Mn3Ir (Pm-3m): theory against experiment

Density
- experiment: 11070 kg/m³, or 11.07 g/cm³ (L12 (AuCu3 type))
- calculated, r2SCAN meta-GGA: 9.833 g/cm³

Lattice constant a
- experiment: 3.778 Å (L12 ordered cubic)
- experiment: 3.78 Å (L12 (AuCu3 type))
- experiment: 3.77 Å
- experiment: 3.794 Å (γ', ordered Cu3Au type)
- calculated, r2SCAN meta-GGA: 3.912 Å
- calculated, DFT (PBEsol): 3.57 Å

Band gap
- experiment: 0 eV (L12 (AuCu3 type), metallic, no gap)
- calculated, r2SCAN meta-GGA: 0.00 eV
- calculated, HSE06 hybrid DFT: 0.00 eV
- calculated, MN12-SX: 0.00 eV
- calculated, WC: 0.00 eV
- calculated, DFT-LDA: 0.00 eV
- calculated, PBEsol+DMFT: 0.00 eV
- calculated, GAM: 0.00 eV
- calculated, rSCAN: 0.00 eV
- calculated, BEEF-vdW: 0.00 eV
- calculated, DFT (PBEsol): 0.00 eV
- calculated, LAK: 0.00 eV
- calculated, r2SCAN+SOC: 0.00 eV